{"compound": "SrMoO4", "space_group": "R-3m", "method": "N12", "calculated band gap E_g [eV]": 0.95}
{"compound": "Mg2SiGe2", "space_group": "Cm", "method": "DFT (r2SCAN)", "enthalpy of formation [eV per atom]": 0.07}
{"compound": "Pb3CdSn2S6", "space_group": "Amm2", "method": "DFT (r2SCAN)", "frequency of the lowest Γ-point optical mode (negative values denote imaginary frequencies) [cm⁻¹]": -123.4}
{"compound": "antiperovskite Ca3SnO", "system": "-4.5% uniaxial strain along [111]", "method": "r²SCAN+SOC", "cell volume per atom [A^3/atom]": 21.8, "measured": "unstrained Ca3SnO (Pm-3m): volume = 22.59 Å³/atom (diffraction)"}
{"compound": "W2S3O3", "space_group": "C2/m", "method": "hybrid DFT (HSE06)", "remark": "doubtful: it relaxed to a cell whose proportions differ from the given one's by over 8%", "calculated band gap E_g [eV]": 0.23}
{"compound": "TaW2N3", "space_group": "P31m", "method": "DFT (PBEsol)", "cell volume per atom [A^3/atom]": 12.0}
{"compound": "Be2GeTiP4", "space_group": "I-4", "method": "MACE-MPA-0 (machine-learned potential)", "Hill shear modulus [GPa]": 17.69, "VRH Young's modulus [GPa]": 49.03, "elastic tensor component C11 [GPa]": 81.05, "elastic tensor component C12 [GPa]": 63.63, "elastic tensor component C13 [GPa]": 66.65, "elastic tensor component C33 [GPa]": 90.26}
{"compound": "ZrSi5N8", "space_group": "F-43m", "method": "GLLB-SC", "orientationally averaged effective hole mass (harmonic average) [m_e]": 1.545}
{"compound": "BaSn2", "space_group": "Pnma", "method": "hybrid DFT (HSE06)", "calculated band gap E_g [eV]": 0.39}
{"compound": "Sr2H2BrI", "space_group": "P4mm", "method": "DFT (PBEsol)", "elastic tensor component C13 [GPa]": 21.67, "elastic tensor component C33 [GPa]": 27.60, "elastic tensor component C44 [GPa]": 21.21, "Poisson's ratio from the Hill-averaged bulk and shear moduli": 0.238, "polycrystalline longitudinal sound velocity [km s⁻¹]": 3.414, "v_t (polycrystal) [km s⁻¹]": 2.003}
{"compound": "PbAg2Se2", "space_group": "P-3m1", "method": "vdW-DF2", "elastic tensor component C33 [GPa]": 63.45, "elastic tensor component C44 [GPa]": 12.09, "Poisson's ratio from the Hill-averaged bulk and shear moduli": 0.361, "polycrystalline longitudinal sound velocity [km s⁻¹]": 2.912, "v_t (polycrystal) [km s⁻¹]": 1.356, "θ_D from the mean sound velocity [K]": 149.6}
{"compound": "MgIr4Zn2Ga", "space_group": "P4/mmm", "method": "WC", "near-Fermi-level density of states (DOS, window half-width ≈ 0.2 eV) [states/eV per atom]": 0.591}
{"compound": "Nb2Mo3", "space_group": "I4/mmm", "method": "DFT (PBEsol)", "intrinsic resistivity at 300 K [μΩ·cm]": 5.0}
{"compound": "Sn3Pb5O12", "space_group": "P1", "system": "+1% biaxial strain in the (001) plane, other dimensions held", "method": "DFT (r2SCAN)", "remark": "doubtful", "average ε_∞": 6.254, "n_∞ (orientational average)": 2.501}
{"compound": "hexagonal Li3Sb", "space_group": "P63/mmc", "method": "DFT (PBEsol)", "frequency of the lowest Γ-point optical mode (negative values denote imaginary frequencies) [cm⁻¹]": 54.08}
{"compound": "HfZr2VN4", "space_group": "P-6m2", "method": "PET-MAD-S 1.6 (machine-learned potential)", "enthalpy of formation [eV per atom]": -1.69}
{"compound": "InAl4P5", "space_group": "R3m", "system": "+0.5% biaxial strain in the (0001) plane", "method": "DFT (PBEsol)", "remark": "without LO-TO splitting", "ω_max(Γ) [cm⁻¹]": 463}
{"compound": "YAgAu2", "space_group": "I4/mmm", "method": "DFT (LDA)", "near-Fermi-level density of states (DOS, window half-width ≈ 0.2 eV) [states/eV per atom]": 0.495, "mean Fermi speed [10⁵ m/s]": 7.366}
{"compound": "Zn3S2Se", "space_group": "R3m", "method": "optPBE-vdW", "cell volume per atom [A^3/atom]": 21.6}
{"compound": "ZrPd3B", "space_group": "Pm-3m", "method": "MACE-MPA-0 (machine-learned potential)", "enthalpy of formation [eV per atom]": -0.36}
{"compound": "SnHgS2", "space_group": "R3m", "method": "ωB97X", "calculated band gap E_g [eV]": 5.24}
{"compound": "SrLuAuS3", "space_group": "Cmcm", "method": "DFT (r2SCAN)", "frequency of the lowest Γ-point optical mode (negative values denote imaginary frequencies) [cm⁻¹]": -33.26}
{"compound": "BaSrZn", "space_group": "P4/mmm", "method": "DFT (PBEsol)", "intrinsic resistivity at 300 K [μΩ·cm]": 40.3}
{"compound": "Sr2ThAg2S5", "space_group": "C2/m", "method": "DFT (PBEsol)", "electron effective mass [m_e]": 0.53}